Calculations on Mg4Nb2O9 in P-3c1, no. 165 with r2SCAN+D3 yield a static dielectric constant ε_0 of 13. As measured, Mg4Nb2O9 (P-3c1) has a static permittivity of 11 (ceramic, microwave frequency).
Calculations on MoF5 in C2/m, no. 12 with LDA yield a volume per atom of 13 Å^3/atom. In the lab, MoF5 (C2/m) shows a volume of 14.65 Å³/atom (diffraction).
With PBEsol, we obtain for full-Heusler Ru2TiGe a calculated E_gap of 0.0 eV.
Calculations on monoclinic Ga2S3 in Cc, no. 9 with HSEsol yield a calculated E_gap of 3.0 eV. Measurements on it find a band gap of 3.2 eV.
Calculations on CaFe2O4-type SrIn2O4 with r2SCAN0 yield a calculated E_g^dir of 4.83 eV. As measured, it has a band gap of 3.67 eV (orthorhombic, powder, diffuse reflectance).
With BLYP, we obtain for orpiment (As2S3) a volume per atom of 52 Å^3/atom. In experiments on it, the volume is 23.14 Å³/atom (diffraction).
With PET-OMat (a learned potential that was trained on PBE), at its own relaxed structure and not DFT's, we obtain for K2Si2O5 in Cc, no. 9 a ΔH_f of -2.5 eV atom⁻¹. Experiment gives it a formation enthalpy of -2.889 eV/atom (monoclinic, 298 K).
Calculations on Cs2AgSbCl6 double perovskite in Fm-3m, no. 225 with LAK yield a unit-cell parameter a of 10.802 Å. In experiments on it, a = 10.713 Å (powder X-ray diffraction).
With r2SCAN, we obtain for CsYZnSe3 in Cmcm a volume per atom of 31 Å^3/atom. As measured, it has a volume of 29.82 Å³/atom (153 K, diffraction).
Calculations on Lu in P63/mmc with vdW-DF3-opt2 yield a volume per atom of 28 Å^3/atom. In experiments on Lu (P63/mmc), the volume is 29.50 Å³/atom (diffraction).
With PBE0, we obtain for zinc-blende GaAs in F-43m a volume per atom of 23 Å^3/atom. As measured, it has a volume of 22.59 Å³/atom (diffraction).
With PET-MAD (a learned potential that was trained on r2SCAN), at its own relaxed structure and not DFT's, we obtain for wolframite-type MgWO4 in P2/c, no. 13 a ΔH_f of -2.7 eV atom⁻¹. In the lab, it shows a formation enthalpy of -1518.3 kJ/mol (298 K, drop solution calorimetry).
With vdW-DF2, we obtain for CsCdInTe3 in C2/c, no. 15 a unit-cell parameter a of 13.139 Å, a lattice constant b of 13.139 Å, a lattice constant c of 25.347 Å and a β of 97.45 deg.
Calculations on calcite-type VBO3 in R-3c (on the r2SCAN+U structure) with G₀W₀@HSE06 with spin-orbit coupling yield a calculated E_gap of 3.6 eV.
With BLYP, we obtain for TeI4 in I41/amd (remark: it relaxed far from the starting structure) a unit-cell parameter a of 28.427 Å and a lattice constant c of 19.836 Å. Experiment gives it a = 16.12, c = 11.2 Å (tetragonal, X-ray diffraction).
Calculations on CdI2-type TiCl2 in P-3m1 with PBE+D3 (remark: in its own antiferromagnetic order) yield a net magnetization of 0.0 μB/atom.
Calculations on Pb5Ge3O11 in P3, no. 143 with rev-vdW-DF2 yield a volume per atom of 17 Å^3/atom. When it is measured, the volume is 16.95 Å³/atom (298 K, diffraction).
Calculations on Mg3Al2Si3O12 garnet with PBEsol yield an aggregate shear modulus of 88.0 GPa, a polycrystalline Young's modulus E of 224 GPa, an orientation-averaged Poisson's ratio of 0.275, an elastic stiffness c11 of 285 GPa, an elastic stiffness c12 of 107 GPa and an elastic stiffness c13 of 107 GPa. In the lab, Mg3Al2Si3O12 (Ia-3d) shows a shear modulus of 92 GPa (pyrope, garnet, single crystal, 298 K), a Poisson's ratio of 0.28 (pyrope garnet), a C11 of 295 GPa (pyrope, garnet, single crystal, 298 K) and a C12 of 117 GPa (pyrope, garnet, single crystal, 298 K).
With HSE06, we obtain for K3SbS4 in Cmc2_1, no. 36 (remark: the highest of several in any direction) a zone-center LO phonon frequency of 400 1/cm.
Calculations on YbAl2 in Fd-3m, no. 227 with OFR2 yield a volume per atom of 20 Å^3/atom.
Calculations on La10OSe14 in I4_1/acd, no. 142 with PBE+D3 yield a calculated E_g^dir of 1.54 eV.
Calculations on B1 YN (with r2SCAN cell and atomic positions) with G₀W₀@r2SCAN, plus r2SCAN's shift by spin-orbit coupling yield a calculated E_g^dir of 1.52 eV. Measurements on it find a smallest direct gap of 1.45 eV (powder, optical absorption edge).
With r2SCAN, we obtain for Pd2Si in P-62m a ΔH_f of -0.7 eV atom⁻¹. Experiment gives it a formation enthalpy of -240 kJ/mol, or -0.828 eV/atom (298 K).
Calculations on Li2In2SiSe6 in Cc, no. 9 with HSE06+D3 yield a calculated E_g^dir of 2.43 eV. Measurements on it find a band gap of 2.54 eV (powder).
With vdW-DF3-opt2, we obtain for D024 HfPd3 a ΔH_f of -0.9 eV atom⁻¹. When it is measured, the formation enthalpy is -0.917 eV per atom.
Calculations on α-CaSiN2 with OFR2 yield a volume per atom of 12 Å^3/atom. In experiments on it, the volume is 12.11 Å³/atom (150 K, diffraction).
With HSE06, we obtain for rock-salt SrS in Fm-3m, no. 225 (based on the r²SCAN-rVV10 crystal structure) a calculated E_g^dir of 3.97 eV. Experimentally, SrS (Fm-3m) has a smallest direct gap of 4.83 eV (NaCl type, single crystal, 2 K, direct gap at X point).
With PBE+D3, we obtain for ZnBr2 in I4_1/acd, no. 142 a volume per atom of 29 Å^3/atom. In experiments on it, the volume is 29.42 Å³/atom (diffraction).
With r2SCANh, we obtain for Fe3Al2Si4 in Cmcm, no. 63 a ΔH_f of -0.1 eV atom⁻¹.
With r2SCAN+D3, we obtain for H-form P4O10 a calculated E_gap of 6.5 eV. Measurements on P4O10 (amorphous) find an optical gap of 8.6 eV (UV absorption edge).
Calculations on sulvanite Cu3NbS4 in P-43m, no. 215 with LDA yield a unit-cell parameter a of 5.349 Å. When Cu3NbS4 (P-43m) is measured, a = 5.5 Å (X-ray diffraction).
Calculations on KV2O4(IO3)3 in Ima2, no. 46 with BLYP yield a volume per atom of 18 Å^3/atom. As measured, it has a volume of 15.30 Å³/atom (293 K, diffraction).